Simulation summary

Compound	Space group	System	Method	Remark	Result	measured
ZrSnS4	-	sheet, +1% biaxial strain in its plane	PET-OMat-S (machine-learned potential)	-	strain energy E_s 1.910 meV atom⁻¹; avg. in-plane σ_2D (tension > 0) 0.753 N/m	-
Li1 Nb1 S3	R3c, No. 161	-	MACE-MPA-0+D3(BJ) (machine-learned potential)	without LO-TO splitting	highest-frequency Γ mode without LO–TO splitting 423 cm⁻¹	-
Br6 Cs1 Na1 Pb2	P4/mmm, No. 123	at a pressure of 1 GPa	DFT (PBEsol)	-	cell volume per atom 38.5 Å3/atom	-
Lu1 Nb1 O4	P-4m2, No. 115	in the ScNbO4 lattice	DFT (PBE)	-	theoretical smallest direct gap 1.932 eV	-
Be1 Pb1 S1 Te1	R3m, No. 160	ε_[11-20] = +2.4%, uniaxial	vdW-DF-cx	-	theoretical E_gap 0.00 eV	-
C5 Nb3 Ta1 W1	R3m, No. 160	-	PET-MAD-S 1.6 (machine-learned potential)	-	G_VRH 133.5 GPa; Young's modulus (Voigt–Reuss–Hill average) 343.3 GPa; single-crystal elastic constant C11 435.5 GPa; single-crystal elastic constant C12 161.1 GPa; single-crystal elastic constant C13 205.5 GPa; single-crystal elastic constant C33 387.4 GPa	-
Al1 Ga2 N4 Sc1	P-42m, No. 111	-	DFT (PBE)	-	hole conductivity effective mass (directional harmonic mean) 1.691 m₀	-
double perovskite Ba2NiWO6	-	-	PBE0	-	theoretical E_gap 4.99 eV	band gap 3.2 eV (powder, UV-visible diffuse reflectance)
Cd1 Pd2	P63/mmc, No. 194	-	PET-MAD-S 1.6 (machine-learned potential)	-	single-crystal elastic constant C11 159.8 GPa; single-crystal elastic constant C12 113.0 GPa; single-crystal elastic constant C13 92.42 GPa; single-crystal elastic constant C33 180.9 GPa; single-crystal elastic constant C44 -39.90 GPa	-
Ru2 Si2 Y1	I4/mmm, No. 139	at a pressure of 4 GPa	RPBE	-	cell volume per atom 16.6 Å3/atom	-
Al2 O6 Sr1 Zr1	I-42m, No. 121	-	SevenNet-0 (machine-learned potential)	without LO-TO splitting	highest-frequency Γ mode without LO–TO splitting 740 cm⁻¹	-
Al1 C2 Ge1 Hf4	P-6m2, No. 187	-	AM05	-	electronic density of states near the Fermi level (within about 0.2 eV) 0.359 states/eV per atom	-
Al2 Te3	R3, No. 146	+1.5% [1-100]/[0001] shear strain	CHGNet 0.3.0+D3(BJ) (machine-learned potential)	-	strain energy E_s 0.103 meV atom⁻¹; τ 0.074 GPa	-
ordered Sc0.8In0.2N	C2/m, No. 12	under biaxial strain of +1.6% in the (001) plane	DFT (PBE)	-	cell volume per atom 12.1 Å3/atom	-
Sc2O3	R-3c	+2% uniaxial strain along [0001], other dimensions held	HSE06 hybrid DFT	-	theoretical E_gap 6.06 eV	unstrained Sc2O3 (Ia-3): band gap 6.0 eV (approximate)
Ca3 O4 Zn1	Pm-3m, No. 221	-	r2SCAN meta-GGA	-	cell volume per atom 12.9 Å3/atom	-
N2 Ti1 W1	P3m1, No. 156	-	DFT (PBE)	-	crystallographic density D_x 9.019 g/cm3; nearest-neighbor distance averaged over all atoms 1.950 angstrom; unit cell dimension a 3.060 angstrom; c-axis lattice parameter 5.897 angstrom; average of the 4 shortest interatomic distances from the W site 2.088 angstrom	-
BePr3PSe4	P-43m	at 3 GPa	DFT (PBEsol)	-	magnetic moment 0.67 Bohr magnetons per atom	-
VTiCN	P4/mmm	-	SevenNet-0 (machine-learned potential)	without LO-TO splitting	highest-frequency Γ mode without LO–TO splitting 539 cm⁻¹	-
O4 Si1 Ti1	R-3m, No. 166	-	DFT (PBE)	-	min. optical phonon freq. at Γ (imag. as negative) -159.0 cm⁻¹	-
Al2 Lu1 O6 Y1	P4/mmm, No. 123	-	DFT (PBEsol)	-	crystallographic density D_x 6.927 g/cm3; nearest-neighbor distance averaged over all atoms 1.987 angstrom; unit cell dimension a 3.674 angstrom; c-axis lattice parameter 7.348 angstrom; average of the 12 shortest interatomic distances from the Lu site 2.594 angstrom	-
Ca1 Fe1 O6 Sc2	R-3, No. 148	-	DFT (PBEsol)	-	cell volume per atom 11.6 Å3/atom	-
Ir1 Pd1 Si2	Pmn21, No. 31	-	MACE-MPA-0 (machine-learned potential)	-	cell volume per atom 14.7 Å3/atom	-
N8 Si3 Ti3	Pm, No. 6	-	WC	-	hole conductivity effective mass (directional harmonic mean) 1.283 m₀	-